Computed values

CaAsP (Cc, No. 9)
functional: HSE06
theoretical electronic band gap: 1.0 eV

Mn3Zn2O8 (C2/m, No. 12)
functional: HSE06
theoretical electronic band gap: 3.1 eV

RbGePo3 (P-1, No. 2)
functional: r2SCAN+rVV10
theoretical electronic band gap: 0.4 eV

Zr10Sn3Bi3 (P-62m)
functional: r²SCAN
theoretical electronic band gap: 0.0 eV

IrGd2Ba3O9 (P-3m1, No. 164)
functional: r²SCAN
theoretical electronic band gap: 0.7 eV

NdSO4Cl (P21/c, No. 14)
functional: r²SCAN
remark: 4f levels left out
theoretical electronic band gap: 5.3 eV

SnGa4Ba2Ge3 (P-4m2, No. 115)
functional: r²SCAN
theoretical electronic band gap: 0.0 eV

RhS2 (Pnma, No. 62)
functional: HSE06
theoretical electronic band gap: 1.0 eV

GaZn11Ca (C2/m, No. 12)
functional: r²SCAN
theoretical electronic band gap: 0.0 eV

orthorhombic OsB2
functional: r²SCAN
theoretical electronic band gap: 0.0 eV
measured: band gap 0 eV (orthorhombic, metallic, no gap)

PbPd(BO3)2 (R-3)
functional: HSE06
theoretical electronic band gap: 2.7 eV

PuU2PaAs4 (P2/m, No. 10)
functional: r²SCAN
theoretical electronic band gap: 0.0 eV

Ag4SF (P-1)
functional: HSE06
theoretical electronic band gap: 0.5 eV

TaAlO4 (C2/m, No. 12)
functional: HSE06
theoretical electronic band gap: 5.8 eV

Ag3K2Br8 (C2/m, No. 12)
functional: HSE06
theoretical electronic band gap: 0.0 eV

BiTiHfP (P-3m1, No. 164)
functional: r²SCAN
theoretical electronic band gap: 0.0 eV

In2AgLiTe4 (I-42m, No. 121)
functional: r2SCAN+rVV10
theoretical electronic band gap: 0.9 eV

InPb4Sb3O13 (R3m, No. 160)
functional: HSE06
theoretical electronic band gap: 2.4 eV

BiSc6Sb5 (C2/m, No. 12)
functional: HSE06
theoretical electronic band gap: 0.0 eV

AgSb2O6 (C2/m, No. 12)
functional: HSE06
theoretical electronic band gap: 1.5 eV

Y6Co2Zn (Immm)
functional: r²SCAN
theoretical electronic band gap: 0.0 eV

UCoGe (Pnma)
functional: r²SCAN
theoretical electronic band gap: 0.0 eV
measured: band gap 0 eV (a metal, no gap)

IrHg2Na2O6 (C2/m, No. 12)
functional: HSE06
theoretical electronic band gap: 2.0 eV

Cr5GeB2 (I4/mcm, No. 140)
functional: r²SCAN
theoretical electronic band gap: 0.0 eV

CuTbGe (P63mc, No. 186)
functional: HSE06
remark: 4f levels left out
theoretical electronic band gap: 0.0 eV

C16H18N4O4 (P-1, No. 2)
functional: HSE06
theoretical electronic band gap: 3.1 eV

K2AgRhF6 (Fm-3m)
functional: HSE06
theoretical electronic band gap: 3.8 eV

SrRuZn3 (Pm-3m)
functional: r²SCAN
theoretical electronic band gap: 0.0 eV

RhCs3Br6 (C2/m, No. 12)
functional: r2SCAN+rVV10
theoretical electronic band gap: 1.9 eV

Mo3WSe4S4 (P3m1, No. 156)
functional: HSE06
theoretical electronic band gap: 0.9 eV

Rh2CuZn (Cm)
functional: r²SCAN
theoretical electronic band gap: 0.0 eV

TiPO4 (C2/c, No. 15)
functional: r2SCAN+U
theoretical electronic band gap: 0.5 eV